Computed values

r²SCAN predicts that Cd_Al (site 1 of 3) in RuCu4Al10 [I4/mmm, #139] (1 in 20) has a DOS near E_F (about ±0.4 eV) of 0.356 states/eV per atom.
PBEsol predicts that neutral C_i in V6PtAl [Pm-3, #200] (32-atom cell) has a DOS near E_F (about ±0.4 eV) of 1.089 states/eV per atom.
r2SCAN-L predicts that Nb2MoCN2 [P3m1] has a DOS near E_F (about ±0.4 eV) of 0.217 states/eV per atom.
mBEEF gives TiPd2Zn [I4/mmm, #139] (remark: doubtful: the average over energy may be far from the value at the Fermi level itself, and can even change the other way) a DOS near E_F (about ±0.4 eV) of 0.656 states/eV per atom.
PBEsol predicts that pyrochlore yttrium ruthenate has a DOS near E_F (about ±0.4 eV) of 0.704 states/eV per atom, an electron spin polarization in an energy window around E_F of -11.88 % and a largest local spin magnetic moment μ_spin of 0.257 Bohr magnetons. Experimentally, it has an ordered moment of 1.36 μB (cubic pyrochlore, for Ru, neutron powder diffraction).
MS1 gives neutral Sb_Pt (next to 11 Pt and 1 Sb) in Pt8Sb [I4/mmm, #139] (27-atom cell) a DOS near E_F (about ±0.4 eV) of 0.794 states/eV per atom.
r²SCAN gives neutral C_i in PtNi5Al6 [Cmmm, #65] (36-atom cell) a DOS near E_F (about ±0.4 eV) of 0.355 states/eV per atom.
BEEF-vdW predicts that P substituting for O in BaW4O12 [Im-3m] (1 in 24) has a DOS near E_F (about ±0.4 eV) of 0.191 states/eV per atom.
r2SCAN+SOC predicts that In_Si in PtNiSi [P4/nmm, #129] (1 in 8) has a DOS near E_F (about ±0.4 eV) of 0.192 states/eV per atom.
r²SCAN gives a neutral Ta vacancy (site 2 of 3) in Hf2Ta3VC6 [P3m1] (48-atom cell) a DOS near E_F (about ±0.4 eV) of 0.260 states/eV per atom.
optB86b-vdW predicts that Sn_Si (site 2 of 2) in Ca2AgSi3 [Fmmm, #69] (1 in 12) has a DOS near E_F (about ±0.4 eV) of 0.245 states/eV per atom.
r²SCAN predicts that Au_Co in delafossite PdCoO2 [R-3m, #166] (1 in 7) has a DOS near E_F (about ±0.4 eV) of 0.378 states/eV per atom.
SOGGA predicts that La2Au4Zn2AlGa [C222, #21] has a DOS near E_F (about ±0.4 eV) of 0.599 states/eV per atom.
TM predicts that MgPt7 [Fm-3m, #225] has a DOS near E_F (about ±0.4 eV) of 1.022 states/eV per atom.
MS1 predicts that TaSn2Pt2Se10 [P-3m1, #164] has a DOS near E_F (about ±0.4 eV) of 0.192 states/eV per atom.
GAM predicts that YbNi2P2 [Fmmm, #69] has a DOS near E_F (about ±0.4 eV) of 0.436 states/eV per atom.